Computed values

At the r2SCAN level, KAsSe2 (Cc, monoclinic) shows a cell volume per atom of 32.0 Å3/atom. Experimentally, KAsSe2 (P1) has a volume of 30.79 Å³/atom (diffraction).

At the PBE level, Cs2TlGaF6 (Fm-3m, cubic) shows a cell volume per atom of 20.4 Å3/atom.

At the r2SCAN level, MgMn3N (Pm-3m) shows a cell volume per atom of 13.0 Å3/atom.

At the r2SCAN level, Mn2RuP2 (P42/nmc, tetragonal) shows a cell volume per atom of 13.3 Å3/atom.

At the r2SCAN level, plutonium(IV) fluoride (Ccc2, orthorhombic) shows a cell volume per atom of 13.1 Å3/atom.

At the r2SCAN level, NiAuGa2 (P-3m1, trigonal) shows a cell volume per atom of 16.1 Å3/atom.

At the r²SCAN+U level, KCoF4 (C2/m, monoclinic) shows a cell volume per atom of 15.4 Å3/atom.

According to PBE, CeTcSi2 (Cmcm, orthorhombic) has a cell volume per atom of 18.6 Å3/atom.

According to r²SCAN+rVV10, Ta3Mo2C2N3 (Amm2, orthorhombic) has a cell volume per atom of 10.6 Å3/atom.

At the HSEsol level, Rb2AgInCl6 double perovskite shows a cell volume per atom of 27.4 Å3/atom.

At the r2SCAN level, ThMnSiC (P4/nmm, tetragonal) shows a cell volume per atom of 16.5 Å3/atom.

At the r2SCAN level, ScFe2Co (R-3m) shows a cell volume per atom of 14.0 Å3/atom.